Ba2ZnTeO6 (R-3m): calculated and measured properties

Band gap. Calculations give 5.00 eV with DD-r2SCANH, 2.04 eV with DFT-PBEsol, 5.06 eV with DD-r2SCANH with spin-orbit coupling, 3.61 eV with TASK, 3.93 eV with mBJ, 4.40 eV with GW (G0W0 from r2SCAN), 4.18 eV with HSEsol, 2.84 eV with r2SCAN+rVV10, 2.77 eV with DFT-r2SCAN and 3.89 eV with DFT-HSE06. Measurements give 3.52 eV (12-layer polytype, powder, UV-visible absorption).

Lattice constant c. Calculations give 28.72 Å with DFT-HSE06. Measurements give 28.692 Å (12-layer polytype, powder, 295 K, X-ray diffraction).

Lattice constant a. Calculations give 5.829 Å with DFT-HSE06. Measurements give 5.824 Å (12-layer polytype, powder, 295 K, X-ray diffraction).

Bulk modulus. Calculations give 117 GPa with DFT-r2SCAN. Measurements give 108 GPa (12-layer polytype, powder, synchrotron X-ray diffraction in a diamond anvil cell with neon).